Calculated properties

cubic Laves phase LuCo2 by PBE → magnetization M 0.65 μ_B/atom
vanadium diselenide in P-3m1, trigonal by LDA (remark: not the ground state; doubtful) → magnetization M 0.00 μ_B/atom
HfWTi2O8 in C222, orthorhombic by TPSS → magnetization M 0.14 μ_B/atom
eta-Fe5Si3, (0001) plane strained biaxially by +2%, remaining dimensions unchanged by PW91 → magnetization M 0.97 μ_B/atom [measured: unstrained Fe5Si3 (D8_8 (Mn5Si3 type), P63/mcm): saturation moment per atom 0.606 μB (0 K)]
PdNi in Pmmn, orthorhombic, spins antiparallel between neighbouring (010) planes by revPBE → magnetization M 0.00 μ_B/atom
DyPtBi in F-43m, cubic, +3.6% biaxial strain parallel to (001) by PBE → magnetization M 1.62 μ_B/atom
BaMnPBi in I4/mmm, tetragonal by PBEsol → magnetization M 0.00 μ_B/atom
SrFe2Sn9 in P6/mmm, hexagonal by PBE → magnetization M 0.36 μ_B/atom
IrRhCo2 in Cm, +2% uniaxial strain along [010] by WC → magnetization M 0.64 μ_B/atom
TbAg2Ga in Fm-3m, cubic by PBE → magnetization M 1.52 μ_B/atom
CdMnAsCl in P3m1, trigonal, in the unit cell of CdZnAsCl by rVV10+U → magnetization M 1.25 μ_B/atom
Cs3KMn2F12 in P-4m2 by PBE+U → magnetization M 0.33 μ_B/atom
Co3Pd in P-6m2, hexagonal by PBEsol → magnetization M 1.38 μ_B/atom
Fe3Pt2Ni3 in Pmmm, orthorhombic, -0.5% biaxial strain parallel to (010) by PBE → magnetization M 1.41 μ_B/atom
FeCoPtNi in Pmmm, orthorhombic, -2% biaxial strain parallel to (001) by PBEsol → magnetization M 1.38 μ_B/atom [measured: unstrained Fe0.25Co0.25Ni0.25Pt0.25 (alloy, Fm-3m): saturation moment per atom 1.456 μB (50 K, isothermal magnetization curve)]
TiVO4 in Pmn21, orthorhombic, +1.5% biaxial strain parallel to (001) by r²SCAN → magnetization M 0.17 μ_B/atom
KAgFeO2 in Cccm, orthorhombic by PBE+U → magnetization M 0.00 μ_B/atom
CoTlFeO4 in Pnma, orthorhombic by PBE+U → magnetization M 0.29 μ_B/atom
Ru2Co2PdNi3 in Pmm2, orthorhombic, in the unit cell of Fe2Co2PdNi3 by WC → magnetization M 0.57 μ_B/atom
Heusler MnFe2Si by PBEsol → magnetization M 0.75 μ_B/atom [measured: saturation moment per atom 0.55 μB (polycrystal, 3 K, vibrating sample magnetometry)]
Eu2MnGe2O7 in P-421m by PBE+U → magnetization M 1.58 μ_B/atom
NiAu in C2/m, monoclinic, -3% biaxial strain parallel to (100) by PBEsol → magnetization M 0.16 μ_B/atom
CdCoF4 in P4/mmm, tetragonal by WC → magnetization M 0.00 μ_B/atom
H2FeO2 in P-3m1 by r2SCAN+rVV10 → magnetization M 0.80 μ_B/atom
Co3Sn2S2 in R-3m, rhombohedral, FM state by LDA+U → magnetization M 0.43 μ_B/atom [measured: Co3Sn2S2 (R-3m): saturation moment per atom 0.1412 μB (single crystal, 50 K, saturation magnetisation from M-H loop)]
La2CoSnO6 in P4/mmm, at 6 GPa by vdW-DF-C09 (remark: doubtful) → magnetization M 0.05 μ_B/atom
Mn2Bi2Pb4O13 in Imm2, orthorhombic by PBE+U → magnetization M 0.29 μ_B/atom
NiVBiO6 in Cc, monoclinic by HSE06 → magnetization M 0.22 μ_B/atom
NaCoNiF6 in P42nm, tetragonal by r²SCAN → magnetization M 0.22 μ_B/atom
Sr2Mn3F10 in C2/m, monoclinic by r²SCAN → magnetization M 0.00 μ_B/atom
Sr3Eu2Ga9 in R-3m, rhombohedral by PBE+U → magnetization M 0.00 μ_B/atom
NaFe2O3 in P-3m1, trigonal, under uniaxial strain of -0.75% in the [1-100] direction by PBE (remark: not the ground state) → magnetization M 1.50 μ_B/atom